Simulation summary

With GGA-PBEsol, we obtain for CeCu2SiGe (I4mm, tetragonal) a net magnetic moment μ of 0.09 μB per atom.
With rev-vdW-DF2, we obtain for HfNbTiGeO8 (P222) (remark: doubtful: a missing or small moment may come from starting with too little spin, or none) a net magnetic moment μ of 0.04 μB per atom.
Calculations on FeNi intermetallic (Pm-3m, cubic) with WC yield a net magnetic moment μ of 1.71 μB per atom. Experimentally, Fe0.5Ni0.5 (alloy, Fm-3m) has a saturation moment per atom of 1.65 μB (magnetisation).
Calculations on fcc cobalt with GGA-PBE yield a net magnetic moment μ of 1.68 μB per atom. As measured, Co (Fm-3m) has a saturation moment per atom of 1.7 μB (fcc, bulk phase value).
Calculations on the (10-10) surface of D019 MoCo3 (P63/mmc) (4.4 Å film) with r²SCAN+rVV10 (remark: doubtful) yield a net magnetic moment μ of 0.74 μB per atom.
Calculations on the (101) surface plane of rubidium iron arsenide (RbFe2As2) (I4/mmm, tetragonal) (10.7 Å thin film) with LDA (remark: doubtful) yield a net magnetic moment μ of 0.43 μB per atom.
With vdW-DF-C09, we obtain for a (0001)-oriented film of Ag (silver) (approx. thickness 14 Å, Ti instead of the outermost Ag) a net magnetic moment μ of 0.30 μB per atom.
Calculations on titanium chromium nitride (Ti3CrN4) (P4/mmm, tetragonal) with vdW-DF2 yield a net magnetic moment μ of 0.31 μB per atom.
With GGA-PBE, we obtain for the CeRuPO(100) surface (P4/nmm, tetragonal) (6.0 Å thin film) a net magnetic moment μ of 0.14 μB per atom.
With AM05, we obtain for the (100) surface plane of TiFe3Co2 intermetallic (Cmmm, orthorhombic) (4.0 Å thin film) (remark: doubtful) a net magnetic moment μ of 1.66 μB per atom.
Calculations on a (001)-oriented film of CoPd intermetallic (~9 Å thick ({311} of the parent cubic lattice), outermost Pd replaced by Pt) with LDA yield a net magnetic moment μ of 1.13 μB per atom.
Calculations on VNbAs2Br2 (Cm, monoclinic) with PBE+D3(BJ) yield a net magnetic moment μ of 0.18 μB per atom.
With GGA-PBE, we obtain for CoIr intermetallic (P4/mmm, tetragonal) a net magnetic moment μ of 0.63 μB per atom.
Calculations on the Heusler VMn2Al(110) surface (4.1 Å thin film) with r²SCAN (remark: doubtful) yield a net magnetic moment μ of 0.92 μB per atom.
With LDA, we obtain for L12 Ni3Fe (Pm-3m, cubic) a net magnetic moment μ of 1.17 μB per atom. In the lab, Ni3Fe (Pm-3m) shows a saturation moment per atom of 1.2 μB (Cu3Au type, ordered, approximate).
Calculations on the (100) surface of PdNi3 (Pmmn) (8.3 Å film) with LDA yield a net magnetic moment μ of 0.58 μB per atom.